At the DFT (PBE) level, monoclinic NbBaLiO₄ in No. 9 shows a cell volume per atom of 16.8 Å3/atom.

According to r2SCAN+U+rVV10, trigonal IrFeCl₆ in No. 163 has a cell volume per atom of 22.3 Å3/atom.

According to DFT (r2SCAN), monoclinic EuSb₃O₈ in No. 5 has a cell volume per atom of 12.7 Å3/atom.

At the DFT (r2SCAN) level, monoclinic MnCoP₂O₇ in No. 5 shows a cell volume per atom of 11.1 Å3/atom.

At the r2SCAN+U level, V4NF5 in C2 shows a cell volume per atom of 12.2 Å3/atom.

At the DFT (PBE) level, cubic Zn₂Mn in No. 227 shows a cell volume per atom of 14.4 Å3/atom.

According to r2SCAN+rVV10, tetragonal FeLaSi in No. 129 (NSP calculation) has a cell volume per atom of 19.7 Å3/atom.

At the DFT (r2SCAN) level, rhombohedral Cr₃CoS₆ in No. 146 shows a cell volume per atom of 16.3 Å3/atom.

At the DFT (r2SCAN) level, cubic SnNiLi₂ in No. 216 shows a cell volume per atom of 14.4 Å3/atom.

At the r2SCAN+U level, quadruple perovskite Mn₇BiO₁₂ in No. 8 shows a cell volume per atom of 10.5 Å3/atom.

At the r2SCAN+rVV10 level, monoclinic Cu₃TlSe₂ in No. 12 shows a cell volume per atom of 19.2 Å3/atom.

According to DFT (r2SCAN), tetragonal AlLuCaO₄ in No. 107 has a cell volume per atom of 10.9 Å3/atom.

According to DFT (r2SCAN), orthorhombic Mn₂GeN₃ in No. 36 has a cell volume per atom of 11.7 Å3/atom.

As measured, NiPr2BaO5 (Immm) has a volume of 14.85 Å³/atom (diffraction). At the DFT (r2SCAN) level, orthorhombic NiPr₂BaO₅ in No. 71 shows a cell volume per atom of 15.1 Å3/atom.

At the HSE06+D3 level, rhombohedral NbLi₄Se₂Cl₃ in No. 160 shows a cell volume per atom of 15.9 Å3/atom.

At the DFT (PBE) level, cubic CoMg₂H₇ in No. 225 shows a cell volume per atom of 6.7 Å3/atom.